Computed values

Formula & Symmetry & System & Functional & Remark & Result & experimental value \\
\hline
ScInGaN3 & P3m1 & - & GW (G0W0@LDA) & - & calculated smallest direct gap 2.755 eV & - \\
rhombohedral AgScS2 & R-3m & - & DFT-PBEsol & - & enthalpy of formation -1.22 eV/atom & - \\
ScInN2 & P4/mmm & at 3 GPa & DFT-PBEsol & - & calculated smallest direct gap 1.002 eV & - \\
cubic Ag3Sn & Pm-3m & - & r2SCAN+D3(BJ) & doubtful & Fermi velocity averaged over the Fermi surface 12.31 10⁵ m/s & - \\
orthorhombic RuSi3O8 & Immm & - & DFT-PBEsol & not the ground state & calculated density 5.081 g cm⁻³; ⟨dNN⟩ 1.794 Å; unit-cell parameter a 5.611 Å; unit-cell parameter b 5.983 Å; lattice parameter c 6.100 Å; mean Si–neighbor distance (6 nearest neighbors) 1.803 Å & - \\
LiGa & Fd-3m & -3% biaxial strain in the (001) plane & vdW-DF2 & doubtful & N(E) within ~0.2 eV of EF 0.233 states/eV per atom & - \\
Pt & Fm-3m & at 3 GPa & MEAM (force field) & - & V/N 14.9 Å³ per atom & Pt (Fm-3m) at ambient pressure: volume = 15.08 Å³/atom (diffraction) \\
trigonal AgCuAl3 & P3m1 & - & DFT-PBEsol & - & N(E) within ~0.2 eV of EF 0.288 states/eV per atom; GH 29.48 GPa; polycrystalline Young's modulus (Hill) 80.63 GPa; elastic tensor component C11 159.8 GPa; elastic tensor component C12 88.04 GPa; elastic tensor component C13 57.35 GPa & - \\
AlB2-type YB2 & P6/mmm & - & DFT-PBEsol & - & N(E) within ~0.2 eV of EF 0.325 states/eV per atom; Fermi velocity averaged over the Fermi surface 6.110 10⁵ m/s; polarization-averaged intraband plasma energy 5.259 eV; ab-plane unscreened plasma frequency 5.480 eV; Drude ħω_p (c-axis component) 4.785 eV; orientation-averaged ρλ product 11.28 10⁻¹⁶ Ω m² & - \\
hexagonal Be & P6_3/mmc & - & DFT-PBEsol & - & unit-cell parameter a 2.259 Å; lattice parameter c 3.548 Å; calculated density 1.909 g cm⁻³; ⟨dNN⟩ 2.202 Å & a = 2.286, c = 3.584 Å (hex), density = 1860 kg/m³, or 1.86 g/cm³ (250 K) \\
α-CuGaO2 & - & - & DFT (LDA) & - & V/N 10.8 Å³ per atom & volume = 11.32 Å³/atom (diffraction) \\
trigonal VNbCB & P3m1 & - & DFT-PBEsol & - & calculated density 6.731 g cm⁻³; ⟨dNN⟩ 1.969 Å; unit-cell parameter a 3.227 Å; lattice parameter c 4.560 Å; mean distance between the boron site and the 7 closest atoms 2.153 Å & - \\
BeTe & F-43m & +2% uniaxial strain along [111], other dimensions held & DFT-HSE06 & - & calculated VBM–CBM gap 2.60 eV & unstrained BeTe (zinc blende, F-43m): band gap = 2.8 eV (300 K, indirect, optical reflection) \\
rhombohedral AlBNP & R3m & shear strain of +3% between the [1-100] and [0001] directions & PBE+D3(BJ) & - & ⟨dNN⟩ 1.762 Å; shortest bond length from N to its first coordination sphere 1.591 Å; maximum distance from N to its first-shell neighbors 1.591 Å & - \\
TaTiCo6 & P-6m2 & - & DFT-r2SCAN & - & V/N 11.4 Å³ per atom & - \\
δ-TiH2 & Fm-3m & under 1.5 GPa & DFT-PBE & - & N(E) within ~0.2 eV of EF 0.579 states/eV per atom; Fermi velocity averaged over the Fermi surface 1.907 10⁵ m/s & - \\